Compound, Symmetry, Case, Method, Remark, Mean atomic volume [Å^3/atom], observed
α-La₂WO₆, -, -1.5% (001) biaxial strain, r2SCAN meta-GGA, -, 14.9, "unstrained La2WO6 (Pmn21): volume 15.04 Å³/atom (298 K, diffraction)"
ScGaWO₆, "P3̄1c, No. 163", -, r2SCAN meta-GGA, -, 11.2, -
CuGaTeS, "Cc, No. 9", +1% (001) biaxial strain, r2SCAN meta-GGA, -, 22.8, -
Cs3H2F, Cmcm, -, HSE06 hybrid DFT, -, 30.7, -
CrIr, "P4/mmm, No. 123", -, DFT (PBEsol), -, 12.7, -
Sr₂CrTaO₆, "I4/m, No. 87", -, r2SCAN meta-GGA, not the ground state, 12.3, -
Ca₂Pd₂GaSn₃, "Cm, No. 8", P = 0.5 GPa, MACE-MPA-0 (machine-learned potential), -, 22.2, -
Sr2TeSe2, I4/mmm, -, vdW-DF-cx, -, 30.1, -
Cs₂LiVI₆, "P3̄m1, No. 164", uniaxially strained by +1% along [0001], r2SCAN meta-GGA, -, 40.6, -
AuPTe, "Cm, No. 8", uniaxially strained by -2.4% along [010], PET-OMat-S (machine-learned potential), doubtful: it relaxed to a cell whose proportions differ from the given one's by over 8%, 24.5, -
bismuth iridate, "Fd3̄m, No. 227", -, DFT (PBEsol), -, 12.5, -
AgH₄C₂N₃S₂, "P2₁/c, No. 14", -, DFT-LDA, -, 11.9, "volume 12.92 Å³/atom (100 K, diffraction)"
lanthanum cobaltite, "Imma, No. 74", -, SOGGA, -, 10.8, LaCoO3 (Pm-3m): volume 11.15 Å³/atom (diffraction)
SrSnS₃, "Pm3̄m, No. 221", P = 12 GPa, DFT (PBEsol), -, 21.5, -
NaLi2Rh3S6, R-3, -, HSE06 hybrid DFT, -, 16.4, -
K3Ag2AuAs2, P21/m, -, HSE06 hybrid DFT, -, 28.5, -
Pd₇Al₃, "C2/m, No. 12", -0.8% (010) biaxial strain, DFT (PBEsol), -, 14.1, -
CaTiIrAl, "P4̄2m, No. 111", -, PET-OMAD-S (machine-learned potential), -, 16.6, -
Ti₄RuFe₃, "I4/mmm, No. 139", "I4/mmm-type order, 42% pairs of dissimilar atoms", PET-OMat-S (machine-learned potential), -, 13.4, -
Al₅InP₂As₄, "P3m1, No. 156", -, DFT (PBEsol), -, 22.9, -
FeCoPd₆, "P4/mmm, No. 123", -0.75% (001) biaxial strain, r2SCAN meta-GGA, -, 14.3, -
Mg2CdHg2Te5, F222, -, DFT (PBEsol), -, 34.0, -
AuAg₆, "R3̄m, No. 166", P = 5 GPa, r2SCAN meta-GGA, -, 16.8, -
HfGeSeTe₃, "Cmc2₁, No. 36", -, rev-vdW-DF2, -, 28.6, -